When CaPd2F11 (#140) is calculated with r2SCAN, the ωp is 0.76 eV, the vF,rms is 0.64 ×10⁵ m/s, the interconnect figure of merit ρλ is 60.0 ×10⁻¹⁶ Ω m², the smallest intraband plasma frequency is 0.48 eV, the largest intraband plasma frequency is 0.86 eV and the product of resistivity and electron mean free path along the most favourable axis is 47.8 ×10⁻¹⁶ Ω m².

When HfMo3Mn8 (#156) is calculated with r2SCAN, the ωp is 1.13 eV, the vF,rms is 1.02 ×10⁵ m/s, the interconnect figure of merit ρλ is 43.4 ×10⁻¹⁶ Ω m², the smallest intraband plasma frequency is 1.04 eV, the largest intraband plasma frequency is 1.29 eV and the product of resistivity and electron mean free path along the most favourable axis is 34.4 ×10⁻¹⁶ Ω m².

When CaLa2As3 (#164) is calculated with r2SCAN+rVV10, the ωp is 2.59 eV, the vF,rms is 2.72 ×10⁵ m/s, the interconnect figure of merit ρλ is 22.5 ×10⁻¹⁶ Ω m², the smallest intraband plasma frequency is 2.32 eV, the largest intraband plasma frequency is 2.71 eV and the product of resistivity and electron mean free path along the most favourable axis is 21.5 ×10⁻¹⁶ Ω m².

We ran r2SCAN on nickel monosilicide (#12) and found that its ωp is 5.79 eV, its vF,rms is 7.32 ×10⁵ m/s, its interconnect figure of merit ρλ is 10.9 ×10⁻¹⁶ Ω m², its smallest intraband plasma frequency is 5.14 eV, its largest intraband plasma frequency is 6.68 eV and its product of resistivity and electron mean free path along the most favourable axis is 8.40 ×10⁻¹⁶ Ω m². Experimentally, NiSi (Pnma) has a plasma energy of 3.8 eV (Drude fit to optical constants).

When CaCu3In2 (#63) is calculated with r2SCAN, the ωp is 4.66 eV, the vF,rms is 6.36 ×10⁵ m/s, the interconnect figure of merit ρλ is 15.9 ×10⁻¹⁶ Ω m², the smallest intraband plasma frequency is 4.22 eV, the largest intraband plasma frequency is 5.08 eV and the product of resistivity and electron mean free path along the most favourable axis is 14.0 ×10⁻¹⁶ Ω m².

When Y6Ni2Ge (Immm) is calculated with r2SCAN, the ωp is 1.65 eV, the vF,rms is 1.65 ×10⁵ m/s, the interconnect figure of merit ρλ is 33.8 ×10⁻¹⁶ Ω m², the smallest intraband plasma frequency is 1.59 eV, the largest intraband plasma frequency is 1.68 eV and the product of resistivity and electron mean free path along the most favourable axis is 33.1 ×10⁻¹⁶ Ω m².

We ran r2SCAN on Pd5AgAs (P4/mmm) and found that its ωp is 5.14 eV, its vF,rms is 6.62 ×10⁵ m/s, its interconnect figure of merit ρλ is 12.9 ×10⁻¹⁶ Ω m², its smallest intraband plasma frequency is 5.03 eV, its largest intraband plasma frequency is 5.37 eV and its product of resistivity and electron mean free path along the most favourable axis is 11.2 ×10⁻¹⁶ Ω m².

We ran r2SCAN on SrCaCu3 (#63) and found that its ωp is 4.58 eV, its vF,rms is 6.46 ×10⁵ m/s, its interconnect figure of merit ρλ is 16.3 ×10⁻¹⁶ Ω m², its smallest intraband plasma frequency is 4.01 eV, its largest intraband plasma frequency is 5.44 eV and its product of resistivity and electron mean free path along the most favourable axis is 11.3 ×10⁻¹⁶ Ω m².

We ran r2SCAN on RbCo2Se3 (Cmcm) and found that its ωp is 0.66 eV, its vF,rms is 1.77 ×10⁵ m/s, its interconnect figure of merit ρλ is 211 ×10⁻¹⁶ Ω m², its smallest intraband plasma frequency is 0.25 eV, its largest intraband plasma frequency is 1.08 eV and its product of resistivity and electron mean free path along the most favourable axis is 82.8 ×10⁻¹⁶ Ω m².

When BaPt4Al6 (#187) is calculated with r2SCAN, the ωp is 4.52 eV, the vF,rms is 6.29 ×10⁵ m/s, the interconnect figure of merit ρλ is 16.7 ×10⁻¹⁶ Ω m², the smallest intraband plasma frequency is 3.10 eV, the largest intraband plasma frequency is 6.47 eV and the product of resistivity and electron mean free path along the most favourable axis is 8.83 ×10⁻¹⁶ Ω m².

We ran r2SCAN on AgGa4Al7 (#164) and found that its ωp is 9.12 eV, its vF,rms is 11.8 ×10⁵ m/s, its interconnect figure of merit ρλ is 7.53 ×10⁻¹⁶ Ω m², its smallest intraband plasma frequency is 8.58 eV, its largest intraband plasma frequency is 9.38 eV and its product of resistivity and electron mean free path along the most favourable axis is 7.04 ×10⁻¹⁶ Ω m².

We ran r2SCAN on Y2Au4ZnSi3 (#115) and found that its ωp is 4.85 eV, its vF,rms is 7.72 ×10⁵ m/s, its interconnect figure of merit ρλ is 17.0 ×10⁻¹⁶ Ω m², its smallest intraband plasma frequency is 4.48 eV, its largest intraband plasma frequency is 5.03 eV and its product of resistivity and electron mean free path along the most favourable axis is 15.5 ×10⁻¹⁶ Ω m².

We ran r2SCAN on Nb2Ni2Al (#65) and found that its ωp is 4.57 eV, its vF,rms is 4.31 ×10⁵ m/s, its interconnect figure of merit ρλ is 10.7 ×10⁻¹⁶ Ω m², its smallest intraband plasma frequency is 2.94 eV, its largest intraband plasma frequency is 5.83 eV and its product of resistivity and electron mean free path along the most favourable axis is 6.88 ×10⁻¹⁶ Ω m².

We ran r2SCAN on Fe2Co5Pt5 (C2/m) and found that its ωp is 5.25 eV, its vF,rms is 4.63 ×10⁵ m/s, its interconnect figure of merit ρλ is 11.3 ×10⁻¹⁶ Ω m², its smallest intraband plasma frequency is 4.63 eV, its largest intraband plasma frequency is 6.11 eV and its product of resistivity and electron mean free path along the most favourable axis is 6.97 ×10⁻¹⁶ Ω m².

When TiPt3 (#194) is calculated with r2SCAN, the ωp is 1.70 eV, the vF,rms is 2.86 ×10⁵ m/s, the interconnect figure of merit ρλ is 62.7 ×10⁻¹⁶ Ω m², the smallest intraband plasma frequency is 1.68 eV, the largest intraband plasma frequency is 1.75 eV and the product of resistivity and electron mean free path along the most favourable axis is 48.0 ×10⁻¹⁶ Ω m².

We ran r2SCAN on Pd5PtAu6 (#71) and found that its ωp is 5.91 eV, its vF,rms is 7.00 ×10⁵ m/s, its interconnect figure of merit ρλ is 11.1 ×10⁻¹⁶ Ω m², its smallest intraband plasma frequency is 5.85 eV, its largest intraband plasma frequency is 6.00 eV and its product of resistivity and electron mean free path along the most favourable axis is 10.0 ×10⁻¹⁶ Ω m².

We ran r2SCAN on SrCuAuSn2 (I-4m2) and found that its ωp is 5.52 eV, its vF,rms is 9.46 ×10⁵ m/s, its interconnect figure of merit ρλ is 15.6 ×10⁻¹⁶ Ω m², its smallest intraband plasma frequency is 5.10 eV, its largest intraband plasma frequency is 6.29 eV and its product of resistivity and electron mean free path along the most favourable axis is 13.1 ×10⁻¹⁶ Ω m².

We ran r2SCAN on CaSc4Pt5 (#123) and found that its ωp is 5.54 eV, its vF,rms is 6.70 ×10⁵ m/s, its interconnect figure of merit ρλ is 11.4 ×10⁻¹⁶ Ω m², its smallest intraband plasma frequency is 3.93 eV, its largest intraband plasma frequency is 6.19 eV and its product of resistivity and electron mean free path along the most favourable axis is 9.39 ×10⁻¹⁶ Ω m².

When Mg3Pt2Ag (#65) is calculated with r2SCAN, the ωp is 6.71 eV, the vF,rms is 10.1 ×10⁵ m/s, the interconnect figure of merit ρλ is 11.7 ×10⁻¹⁶ Ω m², the smallest intraband plasma frequency is 5.16 eV, the largest intraband plasma frequency is 7.54 eV and the product of resistivity and electron mean free path along the most favourable axis is 9.49 ×10⁻¹⁶ Ω m².

We ran r2SCAN on V3Mo2Cr (Cmmm) and found that its ωp is 4.59 eV, its vF,rms is 3.70 ×10⁵ m/s, its interconnect figure of merit ρλ is 9.76 ×10⁻¹⁶ Ω m², its smallest intraband plasma frequency is 3.82 eV, its largest intraband plasma frequency is 5.05 eV and its product of resistivity and electron mean free path along the most favourable axis is 8.17 ×10⁻¹⁶ Ω m².

We ran r2SCAN on Sr2Mg5Ag4 (#71) and found that its ωp is 4.77 eV, its vF,rms is 6.74 ×10⁵ m/s, its interconnect figure of merit ρλ is 15.5 ×10⁻¹⁶ Ω m², its smallest intraband plasma frequency is 3.95 eV, its largest intraband plasma frequency is 5.65 eV and its product of resistivity and electron mean free path along the most favourable axis is 11.8 ×10⁻¹⁶ Ω m².

When LaIn4 (#74) is calculated with r2SCAN, the ωp is 3.84 eV, the vF,rms is 5.77 ×10⁵ m/s, the interconnect figure of merit ρλ is 21.1 ×10⁻¹⁶ Ω m², the smallest intraband plasma frequency is 3.55 eV, the largest intraband plasma frequency is 4.30 eV and the product of resistivity and electron mean free path along the most favourable axis is 17.4 ×10⁻¹⁶ Ω m².

When La3AuGa3Ge2 (#189) is calculated with r2SCAN, the ωp is 2.85 eV, the vF,rms is 3.80 ×10⁵ m/s, the interconnect figure of merit ρλ is 24.8 ×10⁻¹⁶ Ω m², the smallest intraband plasma frequency is 2.49 eV, the largest intraband plasma frequency is 3.02 eV and the product of resistivity and electron mean free path along the most favourable axis is 23.6 ×10⁻¹⁶ Ω m².

When Ga6Al7 (#12) is calculated with r2SCAN, the ωp is 8.82 eV, the vF,rms is 11.7 ×10⁵ m/s, the interconnect figure of merit ρλ is 7.71 ×10⁻¹⁶ Ω m², the smallest intraband plasma frequency is 8.16 eV, the largest intraband plasma frequency is 9.28 eV and the product of resistivity and electron mean free path along the most favourable axis is 7.16 ×10⁻¹⁶ Ω m².

We ran r2SCAN on BaNiCrS3 (#63) and found that its ωp is 1.38 eV, its vF,rms is 1.94 ×10⁵ m/s, its interconnect figure of merit ρλ is 54.9 ×10⁻¹⁶ Ω m², its smallest intraband plasma frequency is 0.66 eV, its largest intraband plasma frequency is 1.88 eV and its product of resistivity and electron mean free path along the most favourable axis is 33.2 ×10⁻¹⁶ Ω m².

We ran r2SCAN on LaPd2PtSi (#99) and found that its ωp is 4.32 eV, its vF,rms is 5.08 ×10⁵ m/s, its interconnect figure of merit ρλ is 15.2 ×10⁻¹⁶ Ω m², its smallest intraband plasma frequency is 3.58 eV, its largest intraband plasma frequency is 5.49 eV and its product of resistivity and electron mean free path along the most favourable axis is 9.73 ×10⁻¹⁶ Ω m².

We ran r2SCAN on Ba2AgAu (#11) and found that its ωp is 2.63 eV, its vF,rms is 3.91 ×10⁵ m/s, its interconnect figure of merit ρλ is 29.5 ×10⁻¹⁶ Ω m², its smallest intraband plasma frequency is 2.33 eV, its largest intraband plasma frequency is 2.97 eV and its product of resistivity and electron mean free path along the most favourable axis is 24.1 ×10⁻¹⁶ Ω m².

When Ni7Rh (#225) is calculated with r2SCAN, the ωp is 6.17 eV, the vF,rms is 3.74 ×10⁵ m/s, the interconnect figure of merit ρλ is 5.87 ×10⁻¹⁶ Ω m² and the degree of transport spin polarisation is 18 %.

We ran r2SCAN on LaNiRhAl2 (#129) and found that its ωp is 3.56 eV, its vF,rms is 3.95 ×10⁵ m/s, its interconnect figure of merit ρλ is 16.6 ×10⁻¹⁶ Ω m², its smallest intraband plasma frequency is 2.67 eV, its largest intraband plasma frequency is 3.93 eV and its product of resistivity and electron mean free path along the most favourable axis is 13.5 ×10⁻¹⁶ Ω m².

When Sr2CuIn3 (#8) is calculated with r2SCAN, the ωp is 3.41 eV, the vF,rms is 4.37 ×10⁵ m/s, the interconnect figure of merit ρλ is 22.0 ×10⁻¹⁶ Ω m², the smallest intraband plasma frequency is 2.74 eV, the largest intraband plasma frequency is 4.09 eV and the product of resistivity and electron mean free path along the most favourable axis is 16.2 ×10⁻¹⁶ Ω m².

When Zr12InSn3 (#123) is calculated with r2SCAN, the ωp is 3.27 eV, the vF,rms is 3.40 ×10⁵ m/s, the interconnect figure of merit ρλ is 17.1 ×10⁻¹⁶ Ω m², the smallest intraband plasma frequency is 3.11 eV, the largest intraband plasma frequency is 3.35 eV and the product of resistivity and electron mean free path along the most favourable axis is 16.2 ×10⁻¹⁶ Ω m².

We ran r2SCAN on BiPd2Se3 (#164) and found that its ωp is 3.38 eV, its vF,rms is 4.77 ×10⁵ m/s, its interconnect figure of merit ρλ is 22.0 ×10⁻¹⁶ Ω m², its smallest intraband plasma frequency is 3.36 eV, its largest intraband plasma frequency is 3.41 eV and its product of resistivity and electron mean free path along the most favourable axis is 20.4 ×10⁻¹⁶ Ω m².